First-principles data

formula  space group  expt.  method  effective isotropic shear modulus μ [GPa]  Young's modulus of a randomly oriented polycrystal [GPa]  polycrystalline Poisson's ratio ν  C11 [GPa]  C12 [GPa]  C13 [GPa]
cubic cadmium(II) selenide  F-43m  CdSe (F-43m): Young's modulus 53 GPa (film, on GaSb (211)B substrate, nanoindentation); CdSe (P63mc): shear modulus 15.3 GPa, Poisson's ratio 0.37  BEEF-vdW  13.8  37.2  0.350  52.0  35.9  35.9
cubic europous fluoride  -  shear modulus 30.81 GPa (fluorite, 300 K, Hill average, ultrasonic pulse), Poisson's ratio 0.294 (fluorite, single crystal, 300 K, Hill average of single-crystal constants, ultrasonic pulse), C11 121.6 GPa (fluorite, single crystal, 77 K, ultrasonic), C12 43.4 GPa (fluorite, single crystal, 300 K, ultrasonic)  BLYP  28.6  74.5  0.303  108  40.8  40.8
CTGS (calcium tantalum gallium silicate)  -  C11 159.8 GPa (4.2 K, ultrasonic pulse-echo), C12 83.15 GPa (4.2 K, ultrasonic pulse-echo), C13 77.6 GPa (296 K, at constant electric field)  BEEF-vdW  34.8  93.4  0.341  144  65.2  67.9
corundum-type V2O3  R-3c  shear modulus 80.18 GPa (α-Al2O3 type (trigonal), single crystal, 273 K, Hill average, ultrasonic pulse), Poisson's ratio 0.294 (α-Al2O3 type (trigonal), single crystal, 298 K, Hill average, ultrasonic pulse), C11 256 GPa (high-temperature metallic phase, 273 K), C12 71 GPa (trigonal, single crystal, 293 K, ultrasonic), C13 148 GPa (trigonal, single crystal, 293 K, ultrasonic)  r2SCAN0  104  272  0.310  380  170  172
Hf2SnC MAX phase  P63/mmc  Young's modulus 237 GPa  revPBE+D3  98.2  242  0.234  269  67.6  108
wurtzite AlN  P63mc  shear modulus 131 GPa (ceramic, average over several tests, plate impact tests), Young's modulus 308 GPa (hexagonal, ceramic), Poisson's ratio 0.24 (ceramic, substrate material), C11 390 GPa (hexagonal, single crystal, extracted by fitting measured SAW data, surface acoustic wave velocities), C12 140 GPa (wurtzite, 300 K), C13 98.9 GPa (single crystal, 300 K)  vdW-DF-cx  120  299  0.250  378  135  104
rutile MgF2  P42/mnm  shear modulus 54.7 GPa, Young's modulus 138.5 GPa (tetragonal), Poisson's ratio 0.27 (polycrystal, hot pressed), C11 138 GPa (single crystal), C12 87 GPa (tetragonal, single crystal, 298 K), C13 62.9 GPa (sellaite, single crystal)  vdW-DF3-opt2  51.4  131  0.277  133  89.7  60.7
rock-salt barium monoselenide  Fm-3m  -  revTPSS  22.1  55.6  0.254  87.6  12.8  12.8